| compound | symmetry | case | method | volume per atom [Å3/atom] | expt. |
|---|---|---|---|---|---|
| CsZn4BiAs2 | P4/mmm | - | HSE06 hybrid DFT | 25.9 | - |
| Hf₂ScN | P6₃/mmc | -2.4% [112̄0] uniaxial strain | PET-OMAD-S (machine-learned potential) | 16.9 | - |
| CdTlAs₃O₆ | R3 | - | HSE03 | 20.2 | - |
| TiPtZn | P4/nmm | - | N12 | 15.4 | - |
| GeCu3 | P63/mmc | - | MACE-MPA-0 (machine-learned potential) | 12.9 | - |
| Tl₂Ga₂AlN₅ | R3m | - | DFT (PBEsol) | 13.4 | - |
| La3LuAg4O4 | I4mm | - | r²SCAN+D3(BJ) | 19.9 | - |
| In₃Ga₂Al₂As₇ | I4̄m2 | - | HISS | 24.7 | - |
| KBr₃ | P1̄ | - | r2SCAN meta-GGA | 38.3 | - |
| ordered Li₃As₀.₅Sb₀.₅ | P6̄m2 | - | HSE06 hybrid DFT | 17.6 | - |
| Sn₃Ge₄C | P3m1 | - | DFT (PBEsol) | 23.8 | - |
| Sc₄HfTaCo₆ | I4/mmm | - | HSE06 hybrid DFT | 16.1 | - |
| BaFe₂P₂ | I4/mmm | - | DFT-LDA | 16.9 | volume 18.35 Å³/atom (diffraction) |
| Ge3Sn | R3m | - | DFT (PBEsol) | 25.7 | - |
| famatinite-type Cu₃AsSe₄ | - | - | HSE06 hybrid DFT | 21.6 | - |
| ordered Mg₀.₅Hg₀.₅S | R3̄m | +0.5% isotropic strain within the (0001) plane | WC | 24.0 | - |
| Ba₂PdCu | R3m | - | SevenNet-0 (machine-learned potential) | 37.8 | - |
| In₂Ti₂O₇ | C2/m | -2% isotropic strain within the (001) plane | r2SCAN meta-GGA | 13.4 | - |
| Ti₂NbAl₃ | Cmmm | - | rev-vdW-DF2 | 16.2 | - |
| La₂Co₄B₂SiGe | Amm2 | - | r²SCAN+rVV10 | 14.9 | - |
| BaSi₂ | P6/mmm | +0.5% [112̄0] uniaxial strain | r2SCAN meta-GGA | 25.1 | unstrained BaSi2 (P6/mmm): volume 26.87 Å³/atom (diffraction) |
| Mg₂Zn₃S₄Te | R3m | - | PET-OMAD-S (machine-learned potential) | 22.2 | - |
| SbAl₃As₄ | P3m1 | - | HSE06 hybrid DFT | 25.4 | - |
| Zr₂C | P4₂/mnm | - | DFT (PBEsol) | 16.7 | - |